First-principles data

[the study of a defect (r2SCAN, against HSE06's band edges, with one trapped carrier's self-interaction removed)] Mg₂SnS₄ in Pnma, no. 62, In_{Sn}: defect formation energy at mid-gap under the most favorable growth conditions = 0.45 eV
[learned potential, on a structure that it relaxed and DFT didn't] CuNiVO₄(0 1 0) slab in Cmcm, no. 63, slab: large: ML-potential ΔE_ads(CO) on the ML-relaxed, not DFT-relaxed, structure = -0.77 eV
[r²SCAN] ScGe₃Nb₁₀S₂₀ in C2/m, no. 12: E_f = -1.18 eV atom⁻¹
[r²SCAN] Hf2MoC3 in C2/m, (131) surface: specific surface energy = 1.54 J m-2
[HSE06] NaBiTeS in P2₁/m, no. 11: calculated band gap E_g = 1.77 eV
[r²SCAN] Co3NiPt4 in P4mm: ρ = 16.01 g/cc, energy relative to competing phases = 54 meV/atom, cohesive energy = 5.28 eV atom⁻¹, N(E_F) = 0.67 per eV per atom
[r²SCAN] GeSi₃₅C₃₆ in P3m1, no. 156: E_f = -0.26 eV atom⁻¹
[HSE06] BaZn3O4 in P21/m: calculated E_g (direct) = 3.32 eV, calculated SOC-corrected band gap = 3.30 eV
[r²SCAN] AgHfTe in P4/nmm, no. 129: ρ = 10.38 g/cc, energy relative to competing phases = 275 meV/atom, cohesive energy = 4.12 eV atom⁻¹, N(E_F) = 0.73 per eV per atom
[r2SCAN+D4] ZrPo₃ in P2₁/m, no. 11: cell volume per atom = 32.7 Å³ per atom
[an optimally tuned hybrid (PBE-based)] CsGaSe₂-mC16 in C2/c, no. 15: optimally tuned short-range exact-exchange fraction = 34.2 %, quadratic spread of the Wannier function used to tune the functional = 2.68 Å²
[r2SCAN+rVV10] Rb₅Ce₂GdS₈ in Cm, no. 8: cell volume per atom = 29.4 Å³ per atom
[PBE0] BaCaSiO₄ in P2₁2₁2₁, no. 19: magnetization M = 0.00 μB/atom
[r²SCAN] HgPt₄Te₃ in R-3m, no. 166: shear elastic modulus = 11 GPa, modulus of elasticity = 31 GPa
[r²SCAN] LiBaAgSiS4 in I-4: ρ = 3.77 g/cc, cohesive energy = 4.21 eV atom⁻¹
[r2SCAN+rVV10] Ho₂O₂Te(0 0 1) slab in I4/mmm, no. 139, against: TiO2 (remark: 4f levels left out): semilocal ionization energy = 6.22 eV, depth of the conduction band minimum below the vacuum level in semilocal DFT = 4.87 eV
[r2SCAN with independent particles and HSE06's gap] Ba₃CaMgSi₂N₆ in Cc, no. 9, gap: HSE06, wavelength: 589, thickness: 500: difference in optical absorption threshold between polarizations = 0.20 eV, α at λ = 589 nm = 0.00 per μm, photovoltaic efficiency limit for an absorber thickness of 500 nm = 1.9 %, independent-particle electronic dielectric constant = 5.02, Abbe value = 14.9
[r²SCAN] La₂BC(1 0 -1) slab in C2/m, no. 12: work function = 2.54 eV
[r²SCAN] Ga₂AlGe₃As₃O₁₈(0001) slab in P312, no. 149: semilocal ionization energy = 9.58 eV, depth of the conduction band minimum below the vacuum level in semilocal DFT = 6.74 eV
[an optimally tuned hybrid with spin-orbit coupling] RbCuHfS3 in Cmcm: calculated band gap E_g = 2.10 eV; vs experiment: band gap = 1.7 eV (powder, diffuse reflectance)
[rev-vdW-DF2] β-InSe: E_f = -0.48 eV atom⁻¹; vs experiment: InSe (phase not stated): formation enthalpy = -28 kcal/mol (298 K)
[vdW-DF-cx] Sc(TeO₃)(OH) in P2₁/m, no. 11: cell volume per atom = 13.1 Å³ per atom
[an optimally tuned hybrid with spin-orbit coupling] Li₃CuGa₄Si₈O₂₄ in P1, no. 1: calculated band gap E_g = 5.54 eV
[r2SCAN+U] Li₃Co₂Mn₃O₈ in Fmm2, no. 42: bulk modulus B_0 = 138 GPa
[HSE06] RbTlGaAlS₄ in C2/c, no. 15: calculated E_g (direct) = 3.35 eV, calculated SOC-corrected band gap = 3.18 eV
[r2SCAN+rVV10] NaCa₃AlAs₂Se₂(2 0 -3) slab in P2₁/c, no. 14: specific surface energy = 0.55 J m-2
[r2SCAN+rVV10] Zn₄Se₃Cl₂ in Pmn2₁, no. 31: magnetization M = 0.00 μB/atom
[r²SCAN] Sr₃La₂Te₂O₁₂ in P2₁/c, no. 14: cell volume per atom = 15.1 Å³ per atom
[r²SCAN] Ho₂ScHfB₈(10-14) slab in P6/mmm, no. 191: specific surface energy = 2.34 J m-2
[r²SCAN] BiAs₃O₆ in P2₁2₁2₁, no. 19: E_f = -1.26 eV atom⁻¹
[HSE06] Cs₁₂Ag₅BiAuTa₅Te₂₂Se₂ in C2, no. 5: calculated band gap E_g = 0.99 eV
[learned potential, on a structure that it relaxed and DFT didn't] Pt₄Ag₄Ga(0 0 1) slab in C2/m, no. 12: MLIP adsorption energy of O (MLIP-relaxed structure, no DFT relaxation) = 1.87 eV